Ba2Nd2Cu2Ti2O11 (P4/mmm): calculated and measured properties

Volume. Calculations give 12.75 Å³/atom with r2SCAN+U and 12.71 Å³/atom with r2SCAN. Measurements give 12.70 Å³/atom (diffraction).